Task: estimate the rVV10 result for Ba1 Br1 I1 (F4̄3m, no. 216) (remark: without LO-TO splitting).
Answer: highest Γ-point phonon frequency 96 cm⁻¹

When GeO2 (P42/mnm) is measured, the formation enthalpy is -580.1 kJ/mol (298.15 K).
Task: estimate the PBE+D3(BJ) result for rutile GeO2 (P42/mnm).
Answer: E_f -1.59 eV per atom

Q: What does GGA-PBE give for Ge1 Ni4 Si3 Ti4 (Pm, no. 6)?
A: The N(E) within ~0.4 eV of E_F is 0.532 states/eV per atom.

Task: estimate the HSE result for Mn2 O7 P2 (P2₁/c, no. 14) (+1.6% biaxial strain in the (001) plane) (remark: not the ground state).
Answer: theoretical E_g 4.58 eV

Task: estimate the AM05 result for Fe4 Ni2 Pt1 (R3̄m, no. 166) (on the lattice of Fe4CoNi2).
Answer: N(E) within ~0.2 eV of E_F 1.163 states/eV per atom, spin polarization near the Fermi level -68.25 % and maximum local spin moment 2.705 μB

Q: What does LDA give for Ge3 Si1 (P3m1, no. 156) (-1.5% biaxial strain in the (0001) plane)?
A: The cell length a is 3.862 angstrom, the lattice parameter c is 12.94 angstrom, the density is 4.888 g/cc, the mean nearest-neighbour (NN) spacing is 2.376 angstrom, the minimum first-shell distance around Ge is 2.368 angstrom and the longest Ge bond length in the first coordination shell is 2.435 angstrom.

Q: What does r²SCAN give for Co1 Ni1 V6 (Pm3̄, no. 200)?
A: The N(E) within ~0.2 eV of E_F is 1.013 states/eV per atom.

Q: What does GGA-PBEsol give for Ag1 Al3 Ni1 (P3m1, no. 156)?
A: The V/N is 15.3 A^3/atom.